Computed values

| Compound | Space group | System | Theory | Remark | Theoretical band gap [eV] | experiment |
|---|---|---|---|---|---|---|
| Cd3 Pt2 Sr1 | P6/mmm, hexagonal | - | HSE06 | - | 0.00 | - |
| cubic strontium titanate | Pm3̄m, cubic | - | HSEsol | - | 3.36 | band gap = 3.3 eV (cubic perovskite, indirect, approximate) |
| C2 Mo3 N3 Ta2 | P3m1, trigonal | - | optB88-vdW | - | 0.00 | - |
| β-platinum dioxide | - | -4.5% uniaxial strain along [001], other dimensions held | r2SCAN | - | 1.11 | PtO2 (P-3m1): band gap = 1.8 eV (nanostructure, quoted from Jin et al.) |
| ordered GaP₀.₄Sb₀.₆ | I4̄m2, tetragonal | - | LDA | doubtful: the gap is so narrow that the bands may be crossed or inverted | 0.04 | GaP0.4Sb0.6 (alloy, zinc blende, F-43m): band gap = 1.04 eV (film, 300 K, spectroscopic ellipsometry) |
| Cu₃PSe₄ (copper selenophosphate) | P4̄3m, cubic | -1% biaxial strain in the (001) plane | r2SCAN | - | 0.00 | unstrained Cu3PSe4 (Pmn21): band gap = 1.35 eV (optical band gap) |
| Nb2MoCu | P4/mmm | - | HSE06 | - | 0.00 | - |
| Au2 H1 P1 S4 | P1, triclinic | +3% biaxial strain in the (001) plane | HSE06 | - | 3.17 | - |